Benchmark for ThCr2Si2-type BaCo2As2

Debye temperature
- calculated, r2SCAN: 306 K
- expt.: 312 K (tetragonal ThCr2Si2-type, calorimetric, relaxation calorimetry)
- expt.: 302 K (calorimetric, T^3 term of low-temperature heat capacity)

Lattice constant c
- calculated, PBE: 12.58 Å
- calculated, r2SCAN: 12.42 Å
- expt.: 12.67 Å (ThCr2Si2-type tetragonal, x-ray diffraction)

Lattice constant a
- calculated, r2SCAN: 3.979 Å
- calculated, PBE: 3.973 Å
- expt.: 3.954 Å (ThCr2Si2-type body-centered tetragonal, 300 K, powder XRD)
- expt.: 3.958 Å (ThCr2Si2-type tetragonal, x-ray diffraction)
- expt.: 3.957 Å (ThCr2Si2-type body-centred tetragonal, diffraction)

Band gap
- calculated, PBE: 0.00 eV
- calculated, LDA: 0.00 eV
- calculated, HSE06: 0.00 eV
- calculated, r²SCAN+rVV10: 0.00 eV
- calculated, r2SCAN: 0.00 eV
- calculated, AM05: 0.00 eV
- calculated, MS2: 0.00 eV
- calculated, RPBE: 0.00 eV
- expt.: 0 eV (metallic, no gap)